| Formula | Symmetry | Case | Method | Result | measured |
|---|---|---|---|---|---|
| kyanite (Al2SiO5) | - | +1.5% uniaxial strain along [010] | PBEsol | cell volume per atom 9.3 Å3/atom | unstrained Al2SiO5 (P-1): volume = 9.13 Å³/atom (diffraction) |
| Mn6C2O | P-421m | - | r²SCAN | electronic density of states near the Fermi level (within about 0.4 eV) 0.449 states/eV per atom; spin polarisation in the vicinity of the Fermi level -9.26 %; maximum atom-resolved spin moment 3.421 μ_B; ΔE relative to the P42/mnm configuration -5.602 meV atom⁻¹ | - |
| tetragonal Mg4LaGa3 | P4/mmm, No. 123 | - | vdW-DF-C09 | formation enthalpy -0.33 eV/atom | - |
| Ni5PbGe | P4/mmm | on the lattice of Pt5PbGe | PBEsol+SOC | electronic density of states near the Fermi level (within about 0.2 eV) 0.485 states/eV per atom | - |